DFT-PBEsol gives L12 CuPt3 (Pm-3m) ([110]–[001] shear strain: +2.4%) (remark: doubtful) a mean Fermi speed of 4.027 10⁵ m/s.

DFT-PBEsol gives Ge (Cmcm) a K0 of 59 GPa. Experiment gives Ge (diamond, Fd-3m) a bulk modulus of 75 GPa (300 K).

DFT-PBEsol predicts that YLuO3 (P3m1) has an E_f of -3.70 eV/atom.

PET-OMat-S (machine-learned potential) gives brownmillerite Ba2In2O5 (-1% uniaxial strain parallel to [100]) a volume per atom of 17.7 Å³ per atom. In the lab, unstrained Ba2In2O5 (Ima2) shows a volume of 16.97 Å³/atom (diffraction).

DFT-PBE predicts that L21 TaFe2Al has a polycrystalline shear modulus in the Voigt-Reuss-Hill approximation of 139.8 GPa, an aggregate Young's modulus Y (VRH) of 346.4 GPa, a c11 of 404.1 GPa, a c12 of 130.3 GPa and a c44 of 141.7 GPa.

PET-OMat-S (machine-learned potential) gives Mg2Cu (P6_222) an E_f of -0.11 eV/atom. Experimentally, Mg2Cu (Fddd) has a formation enthalpy of -28.8 kJ/mol, or -0.0995 eV/atom (298 K).

PBE+U predicts that Gd3Co2Sn7 (P-1) has a volume per atom of 23.6 Å³ per atom.

DFT-PBE gives MoAs (P6_3/mmc) an E_f of -0.17 eV/atom.